{"compound": "Ir", "method": "DFT-PBE", "elastic stiffness coefficient c44 [GPa]": 256.1, "experiment": "C44 256 GPa (fcc, 298 K)"}
{"compound": "B20 RuGe", "space_group": "No. 198", "system": "biaxially strained by +1.5% in the (001) plane", "method": "DFT-PBEsol", "ρ_calc [g/cm^3]": 10.12, "average nearest-neighbour interatomic distance [angstrom]": 2.452, "shortest Ge–X distance (X in the first shell) [angstrom]": 2.452, "longest Ge–neighbour distance in the first coordination sphere [angstrom]": 3.052, "strain component in the direction normal to (001) [%]": -1.639}
{"compound": "BaPbTi2O6", "space_group": "No. 123", "system": "biaxially strained by -2.25% in the (001) plane", "method": "SevenNet-0 (machine-learned potential)", "volume per atom [A^3/atom]": 12.5}
{"compound": "Mn4FeC2", "space_group": "No. 1", "method": "DFT-PBE", "volume per atom [A^3/atom]": 9.1}
{"compound": "w-BN", "space_group": "P63mc", "method": "DFT (LDA)", "remark": "without LO-TO splitting", "top zone-centre optical mode [cm^-1]": 1133, "experiment": "BN (hexagonal, P63/mmc): highest zone-centre phonon 1370 cm⁻¹ (Lorentz oscillator parameters from literature infrared data)"}
{"compound": "CaZrNi10", "space_group": "No. 191", "method": "PET-OMat-S (machine-learned potential)", "formation energy per atom [eV atom⁻¹]": -0.19}
{"compound": "HfZr2TiN4", "space_group": "No. 12", "system": "+1% [001] uniaxial strain", "method": "vdW-DF-cx", "electronic density of states near the Fermi level (within about 0.2 eV) [states/eV per atom]": 0.371}
{"compound": "ZnSnO2", "space_group": "P4mm", "system": "at 2 GPa", "method": "rev-vdW-DF2", "remark": "without LO-TO splitting", "top zone-centre optical mode [cm^-1]": 524}
{"compound": "Ta2NbN3", "space_group": "No. 189", "method": "PET-OMat-S (machine-learned potential)", "volume per atom [A^3/atom]": 11.6}
{"compound": "ordered SnS0.5Se1.5", "space_group": "No. 164", "system": "+2% uniaxial deformation along [1-100], cell otherwise fixed", "method": "PBE+D3(BJ)", "average nearest-neighbour interatomic distance [angstrom]": 2.690, "shortest Se–X distance (X in the first shell) [angstrom]": 2.719, "longest Se–neighbour distance in the first coordination sphere [angstrom]": 2.745}
{"compound": "HfTa2C3", "space_group": "No. 12", "method": "DFT-PBE", "shortest Hf–X distance (X in the first shell) [angstrom]": 2.285, "longest Hf–neighbour distance in the first coordination sphere [angstrom]": 2.294}
{"compound": "PtNi3Al4", "space_group": "No. 6", "method": "AM05", "formation energy per atom [eV atom⁻¹]": -0.68}
{"compound": "perovskite LaLuO3", "method": "DFT (LDA)", "calculated bandgap energy [eV]": 4.10, "experiment": "optical gap 5.6 eV (at an unstated temperature, on a single crystal)"}
{"compound": "cubic AlP", "system": "[110]–[001] shear strain: +1.5%", "method": "DFT-r2SCAN", "reciprocal of the direction-averaged inverse hole effective mass [m_e]": 0.366, "ΔE vs. the undeformed cell [meV atom⁻¹]": 0.973, "τ [GPa]": 1.015}
{"compound": "ZnMnTe2", "space_group": "No. 47", "system": "+2.25% equibiaxial strain in (010), other strain components zero", "method": "DFT-PBEsol", "electronic density of states near the Fermi level (within about 0.4 eV) [states/eV per atom]": 0.298, "largest on-site spin moment [μ_B]": 3.880, "mean biaxial stress (tension positive) [GPa]": 2.908}
{"compound": "Ge2VSbTe5", "space_group": "No. 156", "method": "DFT (LDA)", "remark": "doubtful: it includes the strain energy of another functional's geometry", "formation energy per atom [eV atom⁻¹]": -0.08}
{"compound": "D023-ZrGa3", "method": "DFT-r2SCAN", "ρ_calc [g/cm^3]": 7.321, "average nearest-neighbour interatomic distance [angstrom]": 2.796, "length of lattice vector a [angstrom]": 3.953, "cell length c [angstrom]": 17.44, "mean distance between the gallium site and the 12 closest atoms [angstrom]": 2.894, "experiment": "a = 3.965, c = 17.461 Å (tetragonal)"}
{"compound": "Ti2Nb4C3", "space_group": "P-3m1", "method": "PET-OMat-S (machine-learned potential)", "bulk modulus B [GPa]": 179}
{"compound": "KLiTa2O6", "space_group": "No. 155", "method": "DFT-PBEsol", "ρ_calc [g/cm^3]": 6.973, "average nearest-neighbour interatomic distance [angstrom]": 2.074, "length of lattice vector a [angstrom]": 5.497, "cell length c [angstrom]": 13.76, "mean distance between the tantalum site and the 6 closest atoms [angstrom]": 1.987}
{"compound": "Mg2GeSiO6", "space_group": "No. 146", "method": "DFT (LDA)", "calculated bandgap energy [eV]": 4.55}
{"compound": "Ti2CoCu", "space_group": "No. 123", "system": "[100]–[001] shear strain: +4.5%", "method": "DFT-PBEsol", "remark": "doubtful", "magnetic moment per atom [μB per atom]": 0.08}
{"compound": "InBNAs", "space_group": "No. 160", "method": "PET-OMat-S (machine-learned potential)", "G_Hill [GPa]": 50.45, "aggregate Young's modulus Y (VRH) [GPa]": 131.2, "elastic stiffness coefficient c11 [GPa]": 202.7, "elastic stiffness coefficient c12 [GPa]": 63.95, "elastic stiffness coefficient c13 [GPa]": 50.89, "elastic stiffness coefficient c33 [GPa]": 251.6}
{"compound": "NaZnHBr2", "space_group": "Pmmm", "system": "at 10 GPa", "method": "DFT-PBEsol", "length of lattice vector a [angstrom]": 3.330, "lattice parameter b [angstrom]": 3.490, "cell length c [angstrom]": 7.011, "ρ_calc [g/cm^3]": 5.078, "average nearest-neighbour interatomic distance [angstrom]": 2.274, "shortest Na–X distance (X in the first shell) [angstrom]": 2.907}
{"compound": "cubic LaAlO3", "space_group": "Pm-3m", "method": "AM05", "formation energy per atom [eV atom⁻¹]": -3.35, "experiment": "La2Al2O6 (R-3c): formation enthalpy -3588 kJ/mol (298 K)"}
{"compound": "V6SnGe", "space_group": "Pm-3", "method": "DFT-PBE", "formation energy per atom [eV atom⁻¹]": -0.19}
{"compound": "Co2HfSi2", "space_group": "I4/mmm", "system": "-4.5% biaxial strain in the (001) plane", "method": "rSCAN", "electronic density of states near the Fermi level (within about 0.2 eV) [states/eV per atom]": 0.422}
{"compound": "Sb2Se3", "system": "2D sheet, at the lattice parameters of Sb2S3", "method": "DFT-PBEsol", "calculated minimum vertical band gap [eV]": 0.904}
{"compound": "Tl2SnCl6", "space_group": "No. 225", "system": "biaxially strained by -1.2% in the (001) plane", "method": "DFT (LDA)", "ΔE vs. the undeformed cell [meV atom⁻¹]": 1.152, "mean biaxial stress (tension positive) [GPa]": -0.661}
{"compound": "SnReSe2Te2", "space_group": "No. 6", "method": "r²SCAN+rVV10", "volume per atom [A^3/atom]": 25.8}
{"compound": "KSbS2", "space_group": "R-3m", "method": "DFT-PBE", "G_Hill [GPa]": 23.98, "aggregate Young's modulus Y (VRH) [GPa]": 59.96, "elastic stiffness coefficient c11 [GPa]": 77.67, "elastic stiffness coefficient c12 [GPa]": 20.57, "elastic stiffness coefficient c13 [GPa]": 24.41}
{"compound": "ordered Ge0.25Sn0.75O2", "space_group": "No. 115", "method": "vdW-DF-cx", "remark": "doubtful: it includes the strain energy of another functional's geometry", "formation energy per atom [eV atom⁻¹]": -1.73}
{"compound": "AlCu", "space_group": "R-3m", "method": "DFT-PBE", "length of lattice vector a [angstrom]": 2.789, "cell length c [angstrom]": 24.97, "ρ_calc [g/cm^3]": 5.361, "average nearest-neighbour interatomic distance [angstrom]": 2.566, "shortest Al–X distance (X in the first shell) [angstrom]": 2.566, "longest Al–neighbour distance in the first coordination sphere [angstrom]": 2.829, "experiment": "AlCu (η, C2/m): density 5.31 g/cm³"}